Hf<sub>4</sub>AgHgN<sub>2</sub> [P-6m2], 1 + 1 superlattice by r2SCAN+SOC → cell volume per atom 16.3 A^3/atom
BeGa2Te4 [I-4] by PET-OMat-S+D3(BJ) (machine-learned potential) → cell volume per atom 27.9 A^3/atom
Li<sub>2</sub>TaNbO<sub>4</sub> [P-3m1], 2 + 2 superlattice by PBEsol → cell volume per atom 9.4 A^3/atom
NiAs-type TiSe [P63/mmc] by PET-OMat-S (machine-learned potential) → cell volume per atom 17.2 A^3/atom; vs measured: volume = 17.06 Å³/atom (diffraction)